{"compound": "Fe2Ni6O9", "space_group": "No. 162", "method": "r²SCAN+U", "volume [Å³/atom]": 9.7}
{"compound": "Bi3Ni3Ti2", "space_group": "No. 12", "method": "r²SCAN+rVV10", "volume [Å³/atom]": 19.3}
{"compound": "Pd3Nd2Sb4", "space_group": "No. 51", "method": "r²SCAN+rVV10", "volume [Å³/atom]": 23.2}
{"compound": "P4S5 (tetraphosphorus pentasulfide)", "space_group": "No. 19", "method": "r²SCAN+rVV10", "volume [Å³/atom]": 26.6, "experiment": "P4S5 (P21/m): volume 23.20 Å³/atom (diffraction)"}
{"compound": "WAsO4", "space_group": "No. 33", "method": "r²SCAN+rVV10", "volume [Å³/atom]": 12.9}
{"compound": "Cu5GaO4", "space_group": "P21/m", "method": "DFT-r2SCAN", "volume [Å³/atom]": 11.2}
{"compound": "V2P3", "space_group": "No. 63", "method": "r²SCAN+rVV10", "volume [Å³/atom]": 13.8}
{"compound": "Mg3OsO6", "space_group": "Ia-3", "method": "DFT-r2SCAN", "volume [Å³/atom]": 10.7}